Computed values

[PBEsol] zinc silicon nitride (space group P3m1): orientationally averaged effective hole mass (harmonic average) = 0.617 mₑ, G_VRH = 94.46 GPa, polycrystalline Young's modulus (Hill) = 241.9 GPa, stiffness matrix element C11 = 319.6 GPa, stiffness matrix element C12 = 125.5 GPa
[PBEsol] ordered HgS0.2Se0.8 (space group R3m): G_VRH = 14.48 GPa, polycrystalline Young's modulus (Hill) = 39.79 GPa, stiffness matrix element C11 = 77.49 GPa, stiffness matrix element C12 = 42.55 GPa, stiffness matrix element C13 = 37.88 GPa, stiffness matrix element C33 = 83.69 GPa
[PET-MAD-S 1.6+D3(BJ) (machine-learned potential)] ordered Sb2Te1.25S1.75 (space group Pm): atomic volume = 29 Å³/atom
[r2SCAN] lanthanum disilicate (space group P21/m): cell length a = 5.125 angstrom, b lattice parameter = 8.666 angstrom, c-axis lattice parameter = 7.614 angstrom, lattice parameter β (conventional cell) = 105.5 degrees
[PBEsol] In2NAs (space group Pmn21), (100) surface, 5.8 Å film: IP = 5.1 eV
[PBEsol] Al3InP3As (space group Amm2): excess enthalpy over a mechanical mixture of Amm2 In4P3As and Amm2 Al4P3As = 19.55 meV/atom
[PBE] low cristobalite (silica), (001)-oriented surface, film 5.2 angstroms in thickness: IP = 7.9 eV; vs experimental value: SiO2 (amorphous): ionisation energy = 9.4 eV
[PBEsol] ordered Ge0.25Si0.75O2 (space group Cmmm), phosphorus dopant on an oxygen site (site 1 of 3), sublattice concentration 1/16 (remark: doubtful): b lattice parameter = 6.393 angstrom
[PBE] PbSnBi2 (space group P3m1), (11-20)-oriented surface, film 5.1 angstroms in thickness: work function φ = 4.0 eV
[PBE] PtPd2 (space group P-3m1), Ni substituting for Pd (next to 12 Pd), 1 in 16 (remark: doubtful): electronic density of states near the Fermi level (within about 0.4 eV) = 1.558 states/eV per atom, spin polarization near the Fermi level = -12.57 %, net spin magnetisation per cell = 3.506 Bohr magnetons, largest single-site spin moment (m_max) = 0.991 Bohr magnetons
[r2SCAN] In2GaAl2Sb5 (space group Cm): orientationally averaged effective hole mass (harmonic average) = 0.089 mₑ
[WC] iron(III) tantalate (space group P21/c), neutral oxygen self-interstitial, relative to the pure elements, supercell of 36 atoms (remark: doubtful: it includes the strain energy of another functional's geometry): defect formation enthalpy ΔHf = 1.1 eV
[PBE] MnV (space group Pm-3m), (110)-oriented surface, film 12.1 angstroms in thickness (remark: doubtful): work function φ = 4.7 eV
[PBE] TaNiSi2 (space group Pmn21), (100) surface, 4.1 Å film: surface energy σ = 1.2 J m⁻²
[PBE] zinc-blende Si0.5Ge0.5, (110)-oriented surface, hydrogen-terminated film, 5.9 Å thick: surface energy referenced to the bulk and molecular H2 = 0.229 J m⁻²
[LDA] InGaAsSb (space group R3m), Sn substituting for As, 1 in 7: cell length a = 4.257 angstrom, c-axis lattice parameter = 21.42 angstrom, mean distance between the dopant and its 4 nearest neighbours = 2.657 angstrom, ΔV/V (per-atom volumes) = 0.702 %
[PBEsol] GaAlO3 (space group R3c), Zn substituting for Ga, 1 in 8: calculated widest band gap in the vicinity of the Fermi level = 3.685 eV, calculated E_gap (HOMO-LUMO) = 0.000 eV; vs experimental value: GaAlO3 (alloy, R-3c): band gap = 6.45 eV (film, XPS energy-loss onset)
[LDA] La3YAl4O12 (space group Im-3m) (remark: doubtful: it includes the strain energy of another functional's geometry): excess enthalpy over a mechanical mixture of Pm-3m LaAlO3 and Pm-3m YAlO3 = 4.914 meV/atom
[PBE] Sr4Au4AsPBi2 (space group Imm2), neutral vacant bismuth site, 24-atom simulation cell (remark: doubtful: the moment doesn't fit the electron count, so bands are partly filled on this k-mesh): calculated E_gap (HOMO-LUMO) = 0.000 eV
[PBE] Heusler VCo2Si, (110)-oriented surface, film 4.0 angstroms in thickness (remark: doubtful): spin polarization near the Fermi level = -13.06 %
[PBE] tetragonal SrTiO3 (space group I4/mcm): cell length a = 5.564 angstrom, c-axis lattice parameter = 7.900 angstrom, crystallographic density Dx = 4.984 g/cm3, avg. NN distance rNN = 2.115 angstrom, average nearest-neighbor distance around Ti (CN = 6) = 1.974 angstrom; vs experimental value: a = 5.51, c = 7.798 Å (tetragonal, below 105 K); SrTiO3 (Pm-3m): density = 5.13 g/cm³ (specific gravity)
[SevenNet-l3i5 (machine-learned potential)] SrSc2HfGe2 (space group I4mm): atomic volume = 24 Å³/atom
[PBE+D3(BJ)] In3Ga2P2As3 (space group R3m): calculated band gap = 0.0 eV
[PET-OMAD-S (machine-learned potential)] copper(II) selenide (space group P4/nmm), two-dimensional crystal, 1-layer (remark: doubtful: it includes the strain energy of another functional's geometry): E_f = 0.0 eV atom⁻¹
[optB88-vdW] FeNi2 (space group P2/m), (001)-oriented surface, film 6.0 angstroms in thickness: work function φ = 4.9 eV
[PW91] Ga2CS (space group R3m), neutral vacant gallium site (4-fold site), 28-atom simulation cell (remark: doubtful: the moment doesn't fit the electron count, so bands are partly filled on this k-mesh): net spin magnetisation per cell = 0.782 Bohr magnetons, largest single-site spin moment (m_max) = 0.346 Bohr magnetons
[PET-OMat-S (machine-learned potential)] LaIrP (space group I41md): atomic volume = 21 Å³/atom
[PBEsol] ordered ZnS0.5Se0.5 (space group R3m), (11-20)-oriented surface, film 5.8 angstroms in thickness: avg. NN distance rNN = 2.302 angstrom, film thickness measured between the outermost atomic centers = 4.321 angstrom, shortest interatomic contact = 2.248 angstrom
[PBEsol] Sc3In5BAl3N12 (space group P31m): average electron effective mass = 0.18 mₑ
[PBEsol] Sr2ZrRuO6 (space group I4/m) (remark: doubtful: the cell and its end members may not have kept one structure): excess enthalpy over a mechanical mixture of I4/mcm SrRuO3 and I4/mcm SrZrO3 = -15.29 meV/atom
[PBEsol] InBi (space group P4/nmm), (100) surface, 7.3 Å film: surface energy σ = 0.5 J m⁻²
[HSE06] SrCaPBr (space group P4/mmm), (110)-oriented surface, film 6.1 angstroms in thickness: calculated band gap = 1.7 eV